Relaxed structures from a DFT study of Ba on B's site in BN (F-43m)

They can include metastable forms and reference structures, such as a clean host or a free molecule. Learned potentials proposed many of the starting structures, and made any amorphous part.

A periodic cell (B139BaN140, charge +1), relaxed in r2SCAN with forces of up to 0.11 eV/Å left:
280
Lattice="0 -10.829 -7.2194 10.829 7.2194 0 7.2194 0 10.829" pbc="T T T"
Ba 0.2 -10.633 -7.023
N 2.821 -8.012 -6.285
N 9.666 -4.768 -6.186
N 1.303 -9.526 -5.917
B 3.681 -8.988 -5.371
B 5.431 -7.209 -5.403
B 1.848 -7.148 -5.378
B 7.197 -5.43 -5.409
B 8.95 -3.652 -5.387
B 10.89 -1.653 -5.266
N 4.547 -8.101 -4.481
N 2.737 -6.282 -4.49
N 6.318 -6.315 -4.497
N 4.528 -4.5 -4.508
N 8.085 -4.517 -4.473
N 6.323 -2.701 -4.513
N 9.952 -2.699 -4.515
N 2.817 -9.895 -4.398
N 0.934 -8.008 -4.402
B 3.632 -7.197 -3.587
B 7.223 -7.22 -3.597
B 1.815 -5.398 -3.599
B 5.422 -5.405 -3.599
B 9.015 -5.421 -3.585
B 3.622 -3.606 -3.61
B 7.206 -3.603 -3.59
B 10.834 -3.597 -3.595
B 9.023 -1.793 -3.603
B 10.831 0.06 -3.553
B 1.841 -8.982 -3.538
N 2.728 -8.091 -2.672
N 6.329 -8.118 -2.691
N 4.525 -6.304 -2.693
N 8.122 -6.318 -2.693
N 2.722 -4.511 -2.704
N 6.317 -4.504 -2.694
N 9.927 -4.506 -2.705
N 4.525 -2.707 -2.708
N 8.125 -2.699 -2.704
N 11.736 -2.691 -2.699
N 6.317 -0.901 -2.707
N 9.924 -0.888 -2.696
N 8.114 0.898 -2.709
N 11.736 0.939 -2.675
B 3.62 -9.014 -1.788
B 5.425 -7.209 -1.797
B 3.62 -5.407 -1.794
B 7.223 -5.406 -1.797
B 10.829 -5.412 -1.803
B 1.81 -3.632 -1.819
B 5.421 -3.606 -1.796
B 9.026 -3.602 -1.8
B 12.63 -3.606 -1.806
B 3.633 -1.814 -1.811
B 7.22 -1.798 -1.799
B 10.826 -1.791 -1.796
B 5.415 0 -1.802
B 9.016 0.006 -1.797
B 12.638 0.024 -1.781
B 7.21 1.797 -1.808
B 10.823 1.818 -1.791
N 1.032 -1.162 -1.157
N 4.514 -8.107 -0.9
N 8.128 -8.123 -0.896
N 2.711 -6.301 -0.89
N 6.325 -6.304 -0.901
N 9.928 -6.317 -0.902
N 4.525 -4.512 -0.893
N 8.126 -4.506 -0.899
N 11.727 -4.51 -0.907
N 2.746 -2.743 -0.906
N 6.32 -2.703 -0.896
N 9.927 -2.699 -0.901
N 13.519 -2.701 -0.918
N 4.514 -0.902 -0.896
N 8.119 -0.899 -0.897
N 11.728 -0.889 -0.899
N 6.312 0.898 -0.899
N 9.92 0.907 -0.896
N 8.105 2.691 -0.908
N 11.728 2.713 -0.896
N 9.904 4.481 -0.919
B 5.399 -9.019 -0.022
B 3.609 -7.207 0.004
B 7.226 -7.201 -0.012
B 5.423 -5.408 0.004
B 9.031 -5.41 0.001
B 12.626 -5.419 -0.009
B 3.629 -3.623 0.008
B 7.224 -3.605 0.006
B 10.828 -3.604 -0.003
B 14.404 -3.614 -0.035
B 1.832 -1.878 -0.041
B 5.419 -1.803 0.008
B 9.023 -1.8 0.004
B 12.624 -1.797 -0.006
B 3.624 0.005 0.014
B 7.216 -0.001 0.006
B 10.823 0.008 0.005
B 5.413 1.801 0.004
B 9.012 1.8 0.001
B 12.632 1.813 0.009
B 7.183 3.575 -0.004
B 10.811 3.599 -0.007
B 8.931 5.324 -0.013
N 15.274 -2.71 0.832
N 6.312 -8.084 0.867
N 4.511 -6.304 0.903
N 8.129 -6.314 0.906
N 11.727 -6.32 0.895
N 2.705 -4.506 0.909
N 6.323 -4.509 0.907
N 9.93 -4.507 0.9
N 13.52 -4.518 0.886
N 4.515 -2.704 0.911
N 8.125 -2.704 0.906
N 11.729 -2.702 0.897
N 2.704 -0.877 0.911
N 6.318 -0.902 0.911
N 9.925 -0.898 0.905
N 13.524 -0.89 0.894
N 4.52 0.907 0.919
N 8.116 0.9 0.909
N 11.726 0.91 0.906
N 6.301 2.69 0.909
N 9.914 2.702 0.906
N 8.051 4.445 0.9
N 11.714 4.511 0.895
B 7.178 -8.998 1.732
B 16.153 -3.623 1.712
B 5.408 -7.195 1.797
B 9.036 -7.213 1.804
B 7.227 -5.41 1.807
B 10.835 -5.407 1.797
B 5.42 -3.609 1.812
B 9.029 -3.606 1.805
B 12.629 -3.609 1.793
B 3.616 -1.807 1.817
B 7.223 -1.806 1.81
B 10.828 -1.801 1.803
B 14.409 -1.799 1.779
B 5.423 -0.003 1.819
B 9.022 -0.001 1.81
B 12.626 0.008 1.804
B 7.213 1.795 1.813
B 10.822 1.805 1.809
B 14.435 1.812 1.809
B 8.998 3.58 1.811
B 12.63 3.609 1.81
B 10.78 5.343 1.836
B 1.953 0.06 1.957
N 6.06 -9.797 2.448
N 8.13 -8.125 2.733
N 6.323 -6.315 2.708
N 9.941 -6.306 2.705
N 4.512 -4.512 2.709
N 8.13 -4.511 2.708
N 11.736 -4.507 2.701
N 15.31 -4.529 2.685
N 6.322 -2.71 2.711
N 9.931 -2.705 2.706
N 13.531 -2.704 2.696
N 4.523 -0.905 2.722
N 8.124 -0.904 2.713
N 11.731 -0.899 2.705
N 15.303 -0.863 2.693
N 6.32 0.899 2.721
N 9.924 0.902 2.711
N 13.527 0.914 2.707
N 8.113 2.695 2.72
N 11.726 2.709 2.711
N 9.912 4.475 2.747
N 13.531 4.516 2.707
N 11.732 6.346 2.708
B 7.232 -7.206 3.615
B 10.889 -7.163 3.612
B 5.417 -5.414 3.61
B 9.038 -5.406 3.607
B 12.646 -5.402 3.604
B 7.225 -3.613 3.61
B 10.837 -3.605 3.604
B 14.427 -3.617 3.592
B 5.422 -1.814 3.616
B 9.028 -1.807 3.609
B 12.634 -1.802 3.604
B 16.172 -1.774 3.56
B 7.224 -0.006 3.618
B 10.829 -0.001 3.61
B 14.421 0.018 3.606
B 5.438 1.809 3.635
B 9.023 1.797 3.618
B 12.628 1.807 3.61
B 10.825 3.592 3.629
B 14.438 3.607 3.611
B 12.638 5.413 3.616
B 9.177 -8.876 3.671
B 3.666 0.002 3.67
N 8.138 -6.309 4.517
N 11.767 -6.285 4.518
N 6.319 -4.517 4.508
N 9.94 -4.509 4.509
N 13.542 -4.506 4.51
N 4.509 -2.715 4.509
N 8.127 -2.713 4.51
N 11.739 -2.705 4.507
N 15.34 -2.716 4.495
N 6.322 -0.909 4.517
N 9.93 -0.905 4.512
N 13.538 -0.9 4.507
N 17.175 -0.903 4.513
N 4.544 0.907 4.549
N 8.124 0.897 4.52
N 11.73 0.901 4.511
N 15.342 0.902 4.51
N 9.925 2.698 4.524
N 13.533 2.706 4.51
N 11.729 4.513 4.512
N 13.54 6.316 4.519
B 7.223 -5.416 5.411
B 10.853 -5.391 5.419
B 5.411 -3.619 5.407
B 9.032 -3.616 5.405
B 12.642 -3.601 5.413
B 7.22 -1.817 5.41
B 10.837 -1.806 5.407
B 14.438 -1.8 5.411
B 5.427 -0.006 5.428
B 9.027 -0.007 5.415
B 12.636 0 5.409
B 16.242 0.006 5.418
B 7.228 1.802 5.423
B 10.829 1.799 5.417
B 14.435 1.803 5.414
B 9.028 3.607 5.422
B 12.633 3.606 5.414
B 14.436 5.404 5.413
N 8.127 -4.528 6.301
N 6.311 -2.724 6.301
N 9.939 -2.716 6.305
N 8.125 -0.915 6.312
N 11.743 -0.903 6.308
N 15.345 -0.903 6.313
N 6.323 0.899 6.323
N 9.929 0.897 6.319
N 13.535 0.899 6.314
N 17.145 0.909 6.321
N 11.729 2.704 6.316
N 15.334 2.702 6.311
N 13.53 4.505 6.312
N 15.333 6.307 6.305
B 7.215 -3.646 7.185
B 9.03 -1.831 7.191
B 12.641 -1.801 7.217
B 7.212 -0.018 7.209
B 10.848 -0.004 7.202
B 14.436 0.001 7.219
B 9.029 1.801 7.219
B 12.633 1.804 7.217
B 16.233 1.803 7.217
B 10.83 3.609 7.217
B 14.431 3.602 7.212
B 16.229 5.395 7.198
N 8.119 -2.778 8.055
N 6.299 -0.925 8.091
N 9.965 -0.917 8.085
N 8.113 0.885 8.121
N 11.731 0.9 8.123
N 9.926 2.702 8.126
N 13.531 2.701 8.116
N 17.136 2.695 8.114
N 15.328 4.499 8.11
B 7.206 -1.898 8.935
B 9.055 -0.05 8.953
B 10.835 1.808 9.023
B 12.632 3.607 9.014
B 16.224 3.588 9.01
B 14.417 5.4 9.005
N 11.738 2.711 9.926
N 13.524 4.504 9.917
N 9.927 0.903 9.956

A periodic cell (B139BaN140, charge +3, atomic moments summing to 1.5 μB), relaxed in r2SCAN with forces of up to 0.20 eV/Å left:
280
Lattice="0 -10.829 -7.2194 10.829 7.2194 0 7.2194 0 10.829" pbc="T T T"
Ba 10.815 -3.618 -7.205
N 2.771 -8.06 -6.3
N 1.212 -9.616 -6.012
N 9.607 -4.829 -5.996
B 3.655 -9.008 -5.391
B 1.825 -7.173 -5.396
B 5.415 -7.221 -5.409
B 7.173 -5.433 -5.391
B 8.923 -3.619 -5.312
B 10.838 -1.706 -5.317
N 0.916 -8.061 -4.451
N 4.526 -8.117 -4.497
N 2.719 -6.302 -4.504
N 6.304 -6.325 -4.497
N 4.518 -4.509 -4.512
N 6.318 -2.702 -4.51
N 9.931 -2.713 -4.512
N 2.765 -9.913 -4.448
N 8.06 -4.526 -4.446
B 1.821 -9.003 -3.562
B 3.616 -7.212 -3.6
B 7.215 -7.229 -3.596
B 1.807 -5.413 -3.608
B 5.408 -5.412 -3.6
B 9.004 -5.434 -3.558
B 3.619 -3.613 -3.615
B 7.185 -3.599 -3.571
B 10.825 -3.609 -3.585
B 9.009 -1.789 -3.589
B 10.819 0.036 -3.572
N 2.712 -8.109 -2.69
N 6.32 -8.125 -2.698
N 4.513 -6.315 -2.702
N 8.114 -6.327 -2.686
N 2.717 -4.522 -2.711
N 6.306 -4.509 -2.691
N 9.922 -4.514 -2.701
N 4.528 -2.713 -2.713
N 8.118 -2.702 -2.699
N 11.728 -2.703 -2.705
N 6.317 -0.9 -2.704
N 9.921 -0.896 -2.7
N 8.117 0.901 -2.705
N 11.729 0.919 -2.69
B 3.609 -9.021 -1.801
B 5.416 -7.213 -1.808
B 3.615 -5.419 -1.8
B 7.216 -5.407 -1.796
B 10.831 -5.416 -1.795
B 1.823 -3.652 -1.818
B 5.419 -3.611 -1.794
B 9.022 -3.604 -1.792
B 12.626 -3.612 -1.803
B 3.656 -1.823 -1.82
B 7.218 -1.798 -1.794
B 10.822 -1.799 -1.795
B 5.421 0.001 -1.804
B 9.015 0.003 -1.795
B 12.63 0.01 -1.79
B 7.214 1.799 -1.806
B 10.822 1.806 -1.794
N 1.214 -1.207 -1.211
N 4.505 -8.11 -0.911
N 8.127 -8.123 -0.898
N 2.704 -6.31 -0.896
N 6.318 -6.304 -0.909
N 9.929 -6.317 -0.9
N 4.523 -4.521 -0.897
N 8.123 -4.508 -0.899
N 11.73 -4.512 -0.902
N 2.767 -2.766 -0.913
N 6.318 -2.706 -0.896
N 9.925 -2.704 -0.9
N 13.521 -2.705 -0.914
N 4.516 -0.906 -0.9
N 8.118 -0.9 -0.895
N 11.725 -0.897 -0.901
N 6.315 0.9 -0.9
N 9.921 0.904 -0.897
N 8.115 2.701 -0.901
N 11.73 2.709 -0.897
N 9.93 4.514 -0.892
B 5.399 -9.005 -0.042
B 3.601 -7.209 -0.001
B 7.231 -7.184 -0.031
B 5.422 -5.408 0.002
B 9.031 -5.406 0
B 12.63 -5.418 -0.002
B 3.643 -3.642 0.014
B 7.223 -3.605 0.007
B 10.827 -3.606 0.002
B 14.403 -3.618 -0.034
B 1.901 -1.901 -0.006
B 5.423 -1.808 0.009
B 9.022 -1.803 0.007
B 12.619 -1.801 -0.004
B 3.63 -0.003 0.003
B 7.218 -0.003 0.006
B 10.822 0.001 0.006
B 5.413 1.797 -0.001
B 9.016 1.795 0.004
B 12.631 1.803 0.009
B 7.181 3.571 -0.005
B 10.825 3.589 0.007
B 8.922 5.313 0.016
N 6.304 -8.06 0.844
N 15.282 -2.691 0.843
N 4.504 -6.3 0.899
N 8.128 -6.311 0.9
N 11.732 -6.317 0.9
N 2.706 -4.51 0.91
N 6.321 -4.51 0.907
N 9.93 -4.508 0.901
N 13.532 -4.514 0.898
N 4.516 -2.711 0.911
N 8.123 -2.706 0.907
N 11.73 -2.705 0.902
N 2.705 -0.898 0.901
N 6.316 -0.905 0.909
N 9.925 -0.901 0.906
N 13.519 -0.891 0.895
N 4.512 0.899 0.909
N 8.118 0.899 0.908
N 11.725 0.907 0.906
N 6.301 2.689 0.907
N 9.919 2.703 0.91
N 8.056 4.447 0.923
N 11.721 4.516 0.902
B 7.214 -8.927 1.708
B 16.148 -3.6 1.708
B 5.398 -7.172 1.788
B 9.041 -7.201 1.792
B 7.226 -5.405 1.804
B 10.833 -5.407 1.798
B 5.423 -3.611 1.814
B 9.027 -3.606 1.805
B 12.626 -3.609 1.8
B 3.626 -1.82 1.824
B 7.223 -1.807 1.81
B 10.826 -1.803 1.806
B 14.393 -1.784 1.786
B 5.422 -0.008 1.814
B 9.023 -0.004 1.81
B 12.62 0.008 1.807
B 7.212 1.787 1.812
B 10.825 1.798 1.814
B 14.433 1.813 1.813
B 9.001 3.559 1.831
B 12.642 3.596 1.824
B 1.901 0.009 1.905
B 10.815 5.314 1.91
N 6.015 -9.616 2.397
N 8.119 -8.123 2.712
N 6.316 -6.312 2.707
N 9.934 -6.311 2.704
N 4.512 -4.512 2.712
N 8.125 -4.512 2.708
N 11.735 -4.509 2.704
N 15.344 -4.506 2.715
N 6.32 -2.711 2.713
N 9.929 -2.707 2.708
N 13.534 -2.703 2.703
N 4.517 -0.909 2.717
N 8.122 -0.905 2.712
N 11.731 -0.9 2.708
N 15.283 -0.841 2.692
N 6.315 0.894 2.716
N 9.925 0.9 2.713
N 13.522 0.917 2.71
N 8.111 2.686 2.723
N 11.728 2.706 2.716
N 13.535 4.51 2.713
N 11.722 6.323 2.709
N 9.909 4.45 2.775
B 9.124 -8.927 3.62
B 7.222 -7.198 3.608
B 10.866 -7.183 3.602
B 5.413 -5.407 3.614
B 9.031 -5.407 3.604
B 12.636 -5.408 3.605
B 7.223 -3.611 3.61
B 10.831 -3.606 3.604
B 14.419 -3.607 3.609
B 5.422 -1.815 3.616
B 9.027 -1.807 3.609
B 12.628 -1.799 3.609
B 16.149 -1.706 3.6
B 3.644 -0.01 3.648
B 7.223 -0.009 3.614
B 10.83 -0.001 3.612
B 14.406 0.036 3.617
B 5.425 1.8 3.622
B 9.024 1.789 3.622
B 12.63 1.808 3.617
B 14.442 3.603 3.619
B 12.645 5.4 3.63
B 10.834 3.574 3.65
N 8.126 -6.316 4.511
N 11.749 -6.302 4.514
N 6.317 -4.515 4.513
N 9.932 -4.512 4.507
N 13.538 -4.51 4.515
N 4.512 -2.712 4.515
N 8.124 -2.711 4.512
N 11.737 -2.707 4.508
N 15.345 -2.712 4.506
N 6.319 -0.908 4.518
N 9.929 -0.904 4.513
N 13.538 -0.897 4.512
N 17.153 -0.902 4.507
N 4.526 0.9 4.531
N 8.123 0.895 4.52
N 11.734 0.902 4.515
N 15.338 0.907 4.517
N 9.928 2.691 4.531
N 13.536 2.707 4.517
N 11.733 4.508 4.52
N 13.538 6.312 4.518
B 7.217 -5.415 5.41
B 10.838 -5.402 5.413
B 5.411 -3.615 5.412
B 9.028 -3.616 5.402
B 12.632 -3.603 5.415
B 7.221 -1.813 5.409
B 10.838 -1.805 5.403
B 14.425 -1.789 5.426
B 5.421 -0.007 5.419
B 9.031 -0.004 5.411
B 12.638 0.004 5.412
B 16.23 0.017 5.429
B 7.226 1.803 5.415
B 10.835 1.799 5.421
B 14.436 1.809 5.421
B 9.03 3.603 5.425
B 12.638 3.606 5.422
B 14.438 5.403 5.417
N 8.124 -4.526 6.304
N 6.315 -2.714 6.315
N 9.939 -2.717 6.301
N 8.126 -0.909 6.316
N 11.748 -0.903 6.304
N 15.34 -0.901 6.319
N 6.32 0.901 6.321
N 9.934 0.899 6.319
N 13.538 0.904 6.319
N 17.142 0.906 6.322
N 11.734 2.707 6.32
N 15.339 2.708 6.32
N 13.537 4.509 6.321
N 15.339 6.311 6.316
B 7.211 -3.646 7.186
B 9.046 -1.826 7.174
B 12.642 -1.8 7.217
B 7.224 -0.003 7.202
B 10.867 0.005 7.187
B 14.433 0.006 7.226
B 9.042 1.814 7.208
B 12.639 1.808 7.218
B 16.232 1.805 7.223
B 10.836 3.614 7.215
B 14.434 3.604 7.217
B 16.231 5.398 7.206
N 8.138 -2.769 8.064
N 6.324 -0.899 8.126
N 9.99 -0.92 8.063
N 8.12 0.895 8.126
N 11.738 0.904 8.12
N 9.93 2.708 8.123
N 13.537 2.707 8.121
N 17.141 2.704 8.122
N 15.34 4.51 8.124
B 7.229 -1.902 8.929
B 9.125 -0.01 8.927
B 10.847 1.816 9.012
B 12.634 3.61 9.015
B 16.227 3.593 9.015
B 14.422 5.402 9.011
N 9.926 0.896 9.934
N 11.736 2.71 9.924
N 13.534 4.509 9.924

A periodic cell (B139BaN140, charge +2, atomic moments summing to 0.8 μB), relaxed in r2SCAN with forces of up to 0.18 eV/Å left:
280
Lattice="0 -10.829 -7.2194 10.829 7.2194 0 7.2194 0 10.829" pbc="T T T"
Ba 0.108 -10.66 -7.023
N 2.814 -8.023 -6.292
N 9.62 -4.774 -6.164
N 1.319 -9.578 -5.973
B 3.678 -8.993 -5.375
B 1.848 -7.156 -5.387
B 5.424 -7.213 -5.403
B 7.183 -5.434 -5.405
B 8.918 -3.645 -5.367
B 10.881 -1.669 -5.284
N 4.541 -8.106 -4.483
N 2.732 -6.288 -4.493
N 6.311 -6.319 -4.496
N 4.522 -4.502 -4.505
N 8.07 -4.521 -4.464
N 6.316 -2.701 -4.511
N 9.946 -2.709 -4.523
N 2.809 -9.905 -4.407
N 0.937 -8.034 -4.427
B 3.627 -7.203 -3.588
B 7.218 -7.224 -3.596
B 1.813 -5.403 -3.6
B 5.415 -5.408 -3.597
B 9.007 -5.422 -3.58
B 3.619 -3.607 -3.608
B 7.195 -3.602 -3.584
B 10.83 -3.602 -3.595
B 9.016 -1.792 -3.602
B 10.829 0.047 -3.563
B 1.84 -8.993 -3.544
N 2.723 -8.099 -2.677
N 6.325 -8.122 -2.691
N 4.52 -6.308 -2.693
N 8.118 -6.321 -2.693
N 2.717 -4.512 -2.701
N 6.311 -4.507 -2.691
N 9.923 -4.509 -2.707
N 4.524 -2.708 -2.706
N 8.122 -2.702 -2.705
N 11.732 -2.696 -2.705
N 6.316 -0.901 -2.706
N 9.924 -0.893 -2.702
N 8.115 0.899 -2.709
N 11.734 0.931 -2.681
B 3.616 -9.017 -1.791
B 5.421 -7.213 -1.797
B 3.617 -5.413 -1.793
B 7.219 -5.409 -1.796
B 10.829 -5.413 -1.803
B 1.814 -3.638 -1.81
B 5.42 -3.609 -1.793
B 9.024 -3.603 -1.798
B 12.627 -3.609 -1.807
B 3.644 -1.815 -1.811
B 7.22 -1.798 -1.798
B 10.824 -1.795 -1.797
B 5.42 0.002 -1.803
B 9.015 0.003 -1.798
B 12.634 0.018 -1.784
B 7.211 1.798 -1.809
B 10.821 1.812 -1.793
N 1.126 -1.17 -1.172
N 4.511 -8.111 -0.9
N 8.126 -8.125 -0.896
N 2.707 -6.305 -0.891
N 6.322 -6.31 -0.899
N 9.927 -6.316 -0.904
N 4.522 -4.515 -0.891
N 8.124 -4.51 -0.899
N 11.727 -4.511 -0.908
N 2.752 -2.748 -0.904
N 6.32 -2.705 -0.896
N 9.925 -2.701 -0.902
N 13.516 -2.704 -0.92
N 4.518 -0.904 -0.896
N 8.119 -0.9 -0.897
N 11.725 -0.891 -0.9
N 6.313 0.9 -0.9
N 9.918 0.906 -0.898
N 8.106 2.695 -0.907
N 11.727 2.713 -0.894
N 9.905 4.497 -0.91
B 5.395 -9.022 -0.023
B 3.605 -7.21 0.004
B 7.227 -7.202 -0.012
B 5.423 -5.411 0.006
B 9.03 -5.41 0.001
B 12.624 -5.419 -0.009
B 3.636 -3.632 0.017
B 7.225 -3.607 0.006
B 10.827 -3.606 -0.003
B 14.398 -3.616 -0.038
B 1.869 -1.884 -0.002
B 5.425 -1.806 0.01
B 9.023 -1.801 0.005
B 12.619 -1.799 -0.008
B 3.634 0 0.01
B 7.217 -0.001 0.005
B 10.82 0.005 0.004
B 5.412 1.798 0.003
B 9.01 1.798 0
B 12.63 1.807 0.01
B 7.174 3.57 -0.005
B 10.811 3.596 -0.003
B 8.903 5.32 -0.012
N 15.267 -2.71 0.832
N 6.306 -8.089 0.872
N 4.508 -6.306 0.904
N 8.128 -6.318 0.906
N 11.726 -6.319 0.894
N 2.704 -4.508 0.911
N 6.323 -4.513 0.909
N 9.928 -4.508 0.899
N 13.518 -4.518 0.886
N 4.519 -2.709 0.913
N 8.124 -2.706 0.906
N 11.727 -2.703 0.897
N 2.714 -0.89 0.912
N 6.319 -0.904 0.911
N 9.923 -0.898 0.905
N 13.519 -0.892 0.894
N 4.517 0.902 0.917
N 8.115 0.901 0.908
N 11.723 0.909 0.906
N 6.296 2.687 0.908
N 9.913 2.705 0.905
N 8.041 4.44 0.902
N 11.714 4.518 0.896
B 7.182 -8.992 1.735
B 16.134 -3.619 1.711
B 5.403 -7.194 1.798
B 9.038 -7.212 1.8
B 7.228 -5.411 1.808
B 10.832 -5.407 1.795
B 5.425 -3.614 1.815
B 9.028 -3.606 1.805
B 12.623 -3.61 1.792
B 3.628 -1.816 1.826
B 7.225 -1.807 1.811
B 10.826 -1.802 1.802
B 14.399 -1.797 1.778
B 5.425 -0.006 1.82
B 9.021 -0.002 1.808
B 12.621 0.007 1.804
B 7.209 1.792 1.812
B 10.821 1.803 1.809
B 14.435 1.809 1.812
B 8.99 3.576 1.811
B 12.634 3.603 1.818
B 1.958 0.04 1.944
B 10.783 5.337 1.852
N 6.029 -9.781 2.45
N 8.127 -8.134 2.731
N 6.322 -6.318 2.709
N 9.938 -6.309 2.706
N 4.514 -4.515 2.711
N 8.129 -4.512 2.71
N 11.732 -4.508 2.701
N 15.3 -4.529 2.687
N 6.324 -2.713 2.713
N 9.929 -2.705 2.707
N 13.525 -2.704 2.696
N 4.524 -0.909 2.724
N 8.124 -0.904 2.713
N 11.728 -0.9 2.706
N 15.293 -0.858 2.693
N 6.319 0.896 2.722
N 9.922 0.902 2.71
N 13.523 0.914 2.708
N 8.109 2.693 2.718
N 11.724 2.71 2.711
N 9.903 4.475 2.745
N 13.535 4.511 2.71
N 11.729 6.34 2.701
B 9.178 -8.89 3.649
B 7.232 -7.205 3.613
B 10.885 -7.165 3.609
B 5.418 -5.414 3.614
B 9.036 -5.406 3.608
B 12.639 -5.403 3.604
B 7.226 -3.613 3.612
B 10.833 -3.606 3.604
B 14.413 -3.615 3.594
B 5.426 -1.816 3.618
B 9.027 -1.808 3.61
B 12.627 -1.801 3.605
B 16.149 -1.76 3.566
B 7.224 -0.008 3.618
B 10.826 -0.001 3.609
B 14.414 0.022 3.608
B 5.435 1.805 3.633
B 9.021 1.796 3.617
B 12.627 1.806 3.611
B 10.825 3.59 3.631
B 14.442 3.602 3.615
B 12.642 5.407 3.619
B 3.665 -0.003 3.669
N 8.136 -6.312 4.518
N 11.762 -6.288 4.517
N 6.321 -4.517 4.513
N 9.937 -4.509 4.511
N 13.535 -4.508 4.511
N 4.512 -2.716 4.511
N 8.127 -2.713 4.515
N 11.734 -2.705 4.509
N 15.327 -2.713 4.5
N 6.322 -0.911 4.52
N 9.928 -0.904 4.514
N 13.533 -0.899 4.508
N 17.174 -0.911 4.508
N 4.542 0.903 4.548
N 8.123 0.897 4.521
N 11.728 0.902 4.511
N 15.343 0.9 4.512
N 9.923 2.698 4.522
N 13.534 2.703 4.511
N 11.729 4.513 4.511
N 13.54 6.314 4.518
B 7.222 -5.415 5.413
B 10.848 -5.393 5.419
B 5.411 -3.619 5.41
B 9.03 -3.615 5.407
B 12.634 -3.602 5.415
B 7.221 -1.817 5.411
B 10.835 -1.805 5.407
B 14.426 -1.796 5.416
B 5.427 -0.009 5.428
B 9.027 -0.004 5.413
B 12.634 0.002 5.409
B 16.238 0.006 5.422
B 7.226 1.801 5.422
B 10.829 1.801 5.415
B 14.436 1.802 5.416
B 9.027 3.606 5.422
B 12.634 3.606 5.413
B 14.437 5.401 5.414
N 8.127 -4.521 6.311
N 6.313 -2.72 6.31
N 9.935 -2.714 6.31
N 8.125 -0.912 6.317
N 11.741 -0.902 6.308
N 15.342 -0.903 6.313
N 6.323 0.896 6.327
N 9.93 0.899 6.319
N 13.534 0.9 6.315
N 17.146 0.905 6.321
N 11.729 2.706 6.313
N 15.336 2.701 6.313
N 13.531 4.505 6.312
N 15.333 6.306 6.309
B 7.207 -3.64 7.193
B 9.037 -1.822 7.189
B 12.639 -1.8 7.217
B 7.216 -0.015 7.21
B 10.856 0.004 7.196
B 14.434 0.003 7.221
B 9.033 1.809 7.214
B 12.634 1.806 7.215
B 16.232 1.802 7.218
B 10.831 3.612 7.213
B 14.429 3.601 7.211
B 16.224 5.394 7.2
N 8.129 -2.756 8.079
N 6.301 -0.917 8.105
N 9.973 -0.915 8.083
N 8.117 0.887 8.127
N 11.735 0.903 8.121
N 9.928 2.704 8.123
N 13.531 2.702 8.115
N 17.137 2.7 8.118
N 15.327 4.501 8.112
B 9.091 -0.009 8.949
B 7.186 -1.881 8.95
B 10.845 1.817 9.016
B 12.631 3.608 9.012
B 16.219 3.589 9.009
B 14.408 5.398 9.004
N 9.937 0.903 9.944
N 11.738 2.712 9.925
N 13.52 4.503 9.917
